compound & symmetry & system & functional & volume [Å3/atom] & measured \\
\hline
Y2Sc3N5 & C2/m & -1.5% biaxial strain in the (001) plane & PBE & 12 & - \\
cubic SrSnO3 & Pm-3m, no. 221 & - & LDA & 13 & SrSnO3 (Pnma): volume = 13.13 Å³/atom (diffraction) \\
Ge13 Sn1 & Cm, no. 8 & -2% biaxial strain parallel to (010) & SevenNet-l3i5 (machine-learned potential) & 24 & - \\
I1 Li1 O3 & P63, no. 173 & - & LDA & 12 & volume = 13.44 Å³/atom (diffraction) \\
Cu2 Ir1 & I4/mmm, no. 139 & -1% biaxial strain parallel to (110) & AM05 & 12 & - \\
ordered In0.5GaAl0.5Se3 & R3, no. 146 & - & PBEsol & 22 & - \\
O2 Si1 & P3121, no. 152 & external pressure of 5 GPa & PET-OMAD-S+D3(BJ) (machine-learned potential) & 11 & O2 Si1 (P3121) at ambient pressure: volume = 12.58 Å³/atom (diffraction) \\
Co1 Fe3 & P4/mmm, no. 123 & -1.5% biaxial strain parallel to (001) & MACE-MPA-0 (machine-learned potential) & 12 & - \\
Ru2Ir5Co5 & P3m1 & - & PET-OMat-S (machine-learned potential) & 13 & - \\
As1 Li2 O6 Ta1 & P4/m, no. 83 & - & MS2 & 10 & - \\
stannite Cu2HgSnSe4 & I-42m, no. 121 & - & PBEsol & 24 & volume = 24.25 Å³/atom (diffraction) \\
TiBiI & P3m1 & at 1 GPa & LDA & 26 & - \\